Computed values

formula	symmetry	system	theory	remark	E_vac − EF [eV]	experiment
TiIrO₄	-	(100)-oriented slab, thickness ≈ 10 Å, indexed as {110} in the underlying tetragonal cell, S substituted for the outermost O	vdW-DF-C09	-	6.22	-
RuIr	P4/mmm	(110) surface, 5.7 Å film	PBEsol	-	5.24	-
InTe	Fm-3m	(001) surface, 15.7 Å film	PBEsol	-	4.58	-
Ti₂ZnSn	Pmmm	(110) slab, 9.5 Å thick	PBEsol	-	4.28	-
NiAs	-	(11-20) film, about 7 Å thick, with Fe for the outermost Ni	PBEsol	-	4.95	-
B2 iron monoaluminide	-	(110) slab, 8.1 Å thick	PBEsol	-	4.46	-
tungsten phosphide	P6̄m2	(112̄0) slab, 9.6 Å thick	PBE	-	4.53	-
MoSeTe	Pmn2₁	ultrathin sheet, 2 monolayers	r2SCAN+rVV10	doubtful	4.44	-
RuCoAl4	R-3m	(11-20) surface, 8.1 Å film	PBEsol	-	4.49	-
CoCuSn₂	P3̄m1	(101̄0) slab, 6.9 Å thick	r2SCAN	-	4.38	-
Fe₃Co₂	R3̄m	(0001) slab, 4.1 Å thick	r2SCAN	-	4.37	-
ZnSiSb2	R3m	(11-20) surface, 10.7 Å film	PBE	doubtful	4.48	-
MnFeCo	Fmm2	(100) slab, 6.8 Å thick	PBE	-	3.53	-
TiNbO₄	Imm2	(100) slab, 5.9 Å thick	PBEsol	-	3.77	-
arsenopyrite-type RuSbS	-	(001) slab, 11.5 Å thick	LDA	-	4.89	-
ScInN2	I41/amd	(001) surface, 4.5 Å film	LDA	doubtful	4.09	-
ditantalum silicide	I4/mcm	(101) slab, 7.7 Å thick	PBE	-	4.15	-
Ti₃Ag	P6₃/mmc	(0001) slab, 7.2 Å thick	PBEsol	-	4.37	-
Cu₂NI	C2	(100) slab, 9.4 Å thick	PBEsol	-	5.50	-
VTaC₂	R3̄m	(101̄0) slab, 5.3 Å thick	LDA	-	4.26	-
ordered PtGe₀.₅Si₀.₅	Pmc2₁	(010) slab, 11.9 Å thick	revPBE	-	4.39	-
Si5CGe4	R3m	(11-20) surface, 7.5 Å film	PBEsol	-	4.90	-
Cu₃Sn	-	(0001)-oriented slab, around 9 angstroms thick, outermost tin swapped out for gallium	LDA	-	5.03	-
1T-tantalum disulfide	-	ultrathin sheet, 3 monolayers	LDA	-	5.18	TaS2 (P-3m1): work function 5.2 eV